{"formula": "Mn2Ni3As3", "sg": "P63/mcm", "xc": "r2SCAN", "volume [Å³/atom]": 14.6}
{"formula": "(SCl2F)(AsF6)", "sg": "P21", "xc": "r²SCAN+D4", "volume [Å³/atom]": 16.5}
{"formula": "NpMn2Si2", "sg": "I4/mmm", "xc": "r2SCAN", "volume [Å³/atom]": 17.0}
{"formula": "LiCl", "sg": "P63/mmc", "case": "without spin polarization", "xc": "r2SCAN", "volume [Å³/atom]": 17.2, "measured": "LiCl (Fm-3m): volume = 17.00 Å³/atom (diffraction)"}